monoclinic CBr4 (C2/c): theory against experiment

Volume. Calculations give 29.86 Å³/atom with rev-vdW-DF2, 29.15 Å³/atom with r2SCAN+rVV10, 29.43 Å³/atom with HSE06+D3(BJ), 30.03 Å³/atom with r2SCAN+D3(BJ), 27.16 Å³/atom with PET-OMAD-S+D3(BJ) (machine-learned potential) and 28.91 Å³/atom with rVV10. Measurements give 31.88 Å³/atom (diffraction).

Density. Calculations give 3.667 g/cm³ with r2SCAN+D3(BJ). In the lab it is 3.42 g/cm³.